Calculated properties

[DFT-PBEsol] LiRbH2Br2Cl2 (space group C2), C2 ordering, 67% unlike pairs: volume = 24.8 A^3/atom
[SevenNet-l3i5 (machine-learned potential)] Ni3CuAg6Ru6 (space group Fmm2): volume = 14.7 A^3/atom
[r²SCAN-L] Sc2Cu2GeSiSb2 (space group P-4m2): volume = 18.6 A^3/atom
[rev-vdW-DF2] IrAuY2 (space group Fm-3m): volume = 21.2 A^3/atom
[PET-OMat-S (machine-learned potential)] Tc3Si2Te6 (space group P-31c): volume = 23.9 A^3/atom
[DFT-PBEsol] Rh2USi2 (space group Fmmm), (110) biaxial strain, ε = +2.25%: volume = 16.3 A^3/atom; vs lab value: unstrained Rh2USi2 (I4/mmm): volume 16.10 Å³/atom (diffraction)
[MACE-MPA-0 (machine-learned potential)] Co4IrTa (space group F-43m), (001) biaxial strain, ε = +1.5%: volume = 12.7 A^3/atom
[DFT-r2SCAN] TaRuCo2 (space group I4/mmm), +0.8% biaxial strain in the (001) plane: volume = 12.8 A^3/atom
[DFT-HSE06] Ga4Zr4TiHf (space group P4/m): volume = 19.4 A^3/atom
[DFT-PBEsol] Nb2MgO5 (space group Cmcm): volume = 12.3 A^3/atom
[DFT-PBEsol] titanium (space group R-3m), -0.8% [1-100] uniaxial strain: volume = 16.6 A^3/atom; vs lab value: unstrained Ti (P63/mmc): volume 17.64 Å³/atom (diffraction)
[SOGGA] Pd2BaSb2 (space group C2/m), pressurized to 3 GPa: volume = 22.8 A^3/atom